Formula & Symmetry & System & Functional & Remark & Cell volume per atom [Å^3/atom] & measured \\
\hline
TiTcPtAl & F$\bar{4}$3m & - & vdW-DF2 & - & 16 & - \\
FrRb$_2$NbTe$_4$ & I$\bar{4}$2m & - & SOGGA11 & - & 60 & - \\
La$_2$Sc$_2$In$_2$O & I4/mmm & - & PBEsol & - & 24 & - \\
CdN$_3$ & P2$_1$/c & - & rev-vdW-DF2 & - & 15 & - \\
BiCuO2 & R-3m & - & HSE06 & - & 17 & - \\
Na$_2$ZnSiTe$_4$ & I$\bar{4}$ & at 2 GPa & HSE06 & doubtful: it relaxed to a cell whose proportions differ from the given one's by over 8% & 30 & - \\
magnesium selenide (MgSe) & I$\bar{4}$3m & - & PET-MAD-S 1.6 (machine-learned potential) & - & 33 & - \\
CdHgSSe & R3m & - & HSE06 & - & 28 & - \\
CsCl-type RhIn & Pm$\bar{3}$m & +3% biaxial strain in the (001) plane & WC & - & 17 & unstrained RhIn (Pm-3m): volume = 16.32 Å³/atom (diffraction) \\
AuIn$_2$ & Pnma & -3% biaxial strain in the (001) plane & PBEsol & - & 21 & unstrained AuIn2 (Fm-3m): volume = 22.91 Å³/atom (diffraction) \\
CuCNTe & P6$_3$mc & - & LDA & - & 22 & - \\
Ti2Ta5 & I4/mmm & - & EAM (force field) & - & 18 & - \\